PBE predicts that hexagonal YFe3Ga2 (P6/mmm) has a unit-cell edge length a of 8.899 angstrom and a cell parameter along the c axis of 4.070 angstrom.
PBE predicts that cubic Zr2Co21C6 (Fm-3m) has a net magnetic moment μ of 0.62 μB/atom.
rSCAN predicts that CaAgGe (P-62m) has a mean density of states in a window of roughly ±0.2 eV centred on EF of 0.482 states/eV per atom.
GFN1-xTB (tight binding) predicts that alpha-trisilicon tetranitride (P31c) (+1.5% biaxial strain in the (0001) plane, other dimensions held) has a hole effective mass (harmonic mean over directions) of 2.420 m0.
MACE-MPA-0 (machine-learned potential) predicts that Sr3Co2O5Cl2 (I4/mmm) (-1% biaxial strain in the (001) plane) has a strain energy per atom of 1.386 meV atom⁻¹ and a mean in-plane stress σ∥ (positive = tensile) of -1.361 GPa.
PET-OMAD-S+D3(BJ) (machine-learned potential) predicts that orthorhombic SnF2Br2 (Cmmm) (+2.4% biaxial strain in the (010) plane) (remark: without LO-TO splitting) has a highest-frequency Γ mode without LO–TO splitting of 334 cm^-1.
PBE+D3(BJ) gives Ge2CO2 (I-4m2) a calculated band gap Eg of 1.43 eV.
r2SCAN predicts that rhombohedral RuBi2FeO6 (R3) (remark: doubtful: it includes the strain energy of another functional's geometry) has an E_f of -1.27 eV/atom.
When unstrained Ta2C (P-3m1) is measured, the band gap is 0 eV (a metal, no gap). LAK gives α-ditantalum carbide (P-3m1) (-1% biaxial strain in the (0001) plane) a calculated band gap Eg of 0.00 eV.
r2SCAN gives trigonal In2GaP3 (P3m1) an elastic Debye temperature θD of 337.7 K.
LDA gives CoNi3Si4 (R3) (on the lattice of PtNi3Si4) a mean density of states in a window of roughly ±0.2 eV centred on EF of 0.452 states/eV per atom.
PBE+D3(BJ) predicts that trigonal ordered In0.25Ga0.75Se (P3m1) (+2.4% uniaxial strain along [11-20], other dimensions held) (remark: without LO-TO splitting) has a highest-frequency Γ mode without LO–TO splitting of 291 cm^-1.
When AlNbO4 (C2/m) is measured, a = 12.156, b = 3.735, c = 6.489 Å (X-ray powder diffraction, on the paper's own axes). PBE gives monoclinic AlNbO4 (C2/m) (-0.5% uniaxial strain along [100]) a unit-cell edge length a of 12.18 angstrom, a b of 3.795 angstrom, a cell parameter along the c axis of 6.541 angstrom, a mass density of 4.239 g/cm^3, a mean NN distance of 1.870 angstrom and a minimum first-shell distance around Al of 1.870 angstrom.
r2SCAN gives vacancy-ordered double perovskite Rb2WCl6 (Fm-3m) (-3% biaxial strain in the (111) plane, other dimensions held) a mean density of states in a window of roughly ±0.2 eV centred on EF of 1.082 states/eV per atom.
PBE predicts that tetragonal Li2LuInO4 (I-4m2) (on the lattice of Li2ScInO4) has a calculated band gap Eg of 2.66 eV.
LDA predicts that monoclinic ordered Sc0.6In0.4N (C2/m) has a hole effective mass (harmonic mean over directions) of 0.479 m0.
WC gives SiO2 (P6222) (remark: doubtful) a hole effective mass (harmonic mean over directions) of 2.540 m0.
LDA predicts that tetragonal TaW2Mo2 (I4/mmm) has a mean density of states in a window of roughly ±0.2 eV centred on EF of 0.389 states/eV per atom.
PBEsol gives rhombohedral ordered AlAs0.5P0.5 (R3m) (+1% biaxial strain in the (11-20) plane) an atomic volume of 22.0 A^3/atom.
MACE-MPA-0 (machine-learned potential) gives tetragonal SrPd2As2 (I4/mmm) an atomic volume of 20.3 A^3/atom.
r2SCAN gives tetragonal Sr2HfPbO6 (I4/m) an E_f of -2.84 eV/atom.
HSE06@PBE gives monoclinic Hf3Si3N8 (Pm) a calculated band gap Eg of 3.52 eV.
PBEsol predicts that CaMgMn2Bi4 (Pmm2) (at 4 GPa) has a longest center-to-vertex distance in the Mg coordination polyhedron of 3.337 angstrom and a volumetric change of -7.769 %.
When NiTe (P63/mmc) is measured, the volume is 18.15 Å³/atom (diffraction). PBEsol predicts that NiAs-type nickel monotelluride (P6_3/mmc) has an atomic volume of 17.7 A^3/atom.
PBEsol gives trigonal ordered Ge0.875Si0.125 (P3m1) a lowest q = 0 optical phonon frequency ν_opt (minus sign if imaginary) of 48.44 cm^-1.
PBE gives monoclinic CdTiSi2O7 (C2) a calculated minimum vertical band gap of 2.917 eV.
In the lab, CaRh2 (C15, Fd-3m) at ambient pressure shows a band gap of 0 eV (a metal, no gap). PBEsol predicts that cubic Laves phase CaRh2 (at 7.5 GPa) has a calculated band gap Eg of 0.00 eV.
PBEsol gives a sheet of nickelous oxide (NiO) (on the lattice of SnO) a work function φ of 5.01 eV.
LDA predicts that rock-salt zirconium(III) nitride (at 10 GPa) has a mean density of states in a window of roughly ±0.2 eV centred on EF of 0.311 states/eV per atom and an average Fermi velocity of 10.70 10⁵ m/s.
PBEsol predicts that cubic Pb3HgVP4 (P-43m) (at 8 GPa) (remark: doubtful) has a mean density of states in a window of roughly ±0.2 eV centred on EF of 0.493 states/eV per atom.
WC predicts that TiAlSb2 (P-4m2) has a net magnetic moment μ of 0.23 μB/atom.
r2SCAN gives nickel thioindate thiospinel (remark: doubtful) an atomic volume of 20.7 A^3/atom.